{"compound": "GeInSbS₄", "space_group": "No. 160", "method": "rev-vdW-DF2", "energy of formation [eV per atom]": -0.44}
{"compound": "HgCdSTe", "space_group": "P3m1", "system": "+0.75% uniaxial strain along [11-20]", "method": "HSE03", "remark": "doubtful: the step to a band edge, which was taken from another method's bands, may not hold here", "calculated smallest direct gap [eV]": 0.174}
{"compound": "KSbHf₂O₆", "space_group": "No. 121", "method": "PBEsol", "energy of formation [eV per atom]": -2.69}
{"compound": "MgLa2TiO6", "space_group": "P21/c", "system": "+3% biaxial strain in the (001) plane", "method": "PET-MAD-S 1.6 (machine-learned potential)", "energy relative to the unstrained cell [meV/atom]": 17.88, "mean in-plane stress, positive in tension [GPa]": 7.591}
{"compound": "W₄SSe₇", "space_group": "No. 156", "system": "[112̄0] axis strained by -3%, remaining dimensions unchanged", "method": "LAK", "calculated smallest direct gap [eV]": 1.419}
{"compound": "Pd₆InBBi", "space_group": "No. 174", "method": "PBEsol", "volume [Å³ per atom]": 15.4}
{"compound": "kesterite Cu2ZnSnSe4", "space_group": "I-4", "system": "-0.75% biaxial strain in the (001) plane", "method": "SevenNet-0 (machine-learned potential)", "volume [Å³ per atom]": 23.8, "lab value": "unstrained Cu2ZnSnSe4 (I-42m): volume 22.93 Å³/atom (diffraction)"}
{"compound": "BaZrGa₂Pb₂", "space_group": "No. 38", "system": "fixed CaZrGa₂Pb₂ cell", "method": "PBE", "mean distance to the nearest neighbour [Å]": 2.928, "mean distance from the Ba site to its 12 nearest neighbours [Å]": 3.505}
{"compound": "In₂GaAlO₆", "space_group": "No. 8", "method": "SevenNet-0+D3(BJ) (machine-learned potential)", "energy of formation [eV per atom]": -2.00}
{"compound": "In₂Ga₆Se₅S₃", "space_group": "No. 156", "method": "r²SCAN+D3(BJ)", "mean electron mass [electron masses]": 0.17}
{"compound": "InAl₂P₃", "space_group": "No. 156", "method": "GW (G0W0 from PBE)", "calculated smallest direct gap [eV]": 2.428}
{"compound": "NaGaTe₂", "space_group": "No. 122", "system": "fixed AgGaTe₂ cell", "method": "PBEsol+D3", "calculated band gap [eV]": 2.04}